chalcopyrite AgGaSe2 in I-42d, (110) surface, 8.6 Å film
functional: HSE06@PBE
IP: 6.4 eV

NiClI in R3m, #160
functional: DFT (LDA)
E_form: -0.5 eV/atom

hexagonal BiNa₃ in P6₃/mmc, #194, neutral vacancy on the Bi sublattice (V_{Bi}), 24-atom host supercell
functional: PBEsol+D3
calculated widest DOS gap near the Fermi level EF: 0.501 eV
calculated ε(lowest unoccupied) − ε(highest occupied): 0.000 eV
experiment: BiNa3 (6-layer polytype, P63/mmc): band gap 0.07 eV (film, 4 layers, 4.5 K, scanning tunnelling spectroscopy)

NbHfBa₂O₆ in P4/mmm, #123, neutral O self-interstitial (Oᵢ), 30-atom host supercell
functional: DFT (LDA)
density of electronic states g(E) within roughly 0.4 eV on either side of the Fermi level: 0.065 states/eV per atom